Computed values

According to PBE+D3(BJ), a neutral H vacancy (V_{H}) in LiH (space group R-3m) (-2.4% biaxial (111) strain, 54-atom supercell, H-rich conditions) (remark: doubtful: it includes the strain energy of another functional's geometry) has an E_form of 1.55 eV. According to PBE, HfTiO4 (space group I4_1md) has an ω_max(Γ) of the simulation cell of 781.9 cm^-1. According to PBE+D3(BJ), a free-standing 2D crystal of MoReS3Se (space group Pm) (1-layer-thick film) has a mean nearest-neighbour distance of 2.410 Å, a thickness t measured between outermost atomic centres of 3.324 Å, a lattice parameter a of 3.125 Å and a unit cell dimension b of 5.564 Å. At the AM05 level, TiWSi4 (space group F222) shows a DOS near EF (about ±0.4 eV) of 0.347 states/eV per atom. At the PBEsol level, Sc2O3(0001) (space group P-3m1) (d_slab = 5.6 Å) shows a mean nearest-neighbour distance of 2.114 Å, a z_max − z_min of the slab's atomic positions of 4.060 Å and a smallest interatomic separation of 2.047 Å. According to LDA, a neutral Zr vacancy in anatase-type ZrO2 (space group I41/amd) (30-atom cell, Zr-rich) (remark: doubtful: it includes the strain energy of another functional's geometry) has an E_form of 18.82 eV. At the PBE level, a Ta dopant on a Hf site (Ta_{Hf}) (site 1 of 2) in Hf2GeSiO8 (space group I-4) (sublattice concentration 1/4) (remark: doubtful) shows a substitution energy of 3.63 eV. When Th2Ag (I4/mcm) is measured, the volume is 28.06 Å³/atom (diffraction). At the PET-MAD-S 1.6 (machine-learned potential) level, Th2Ag (space group I4/mcm) shows a volume per atom of 27.9 Å³/atom.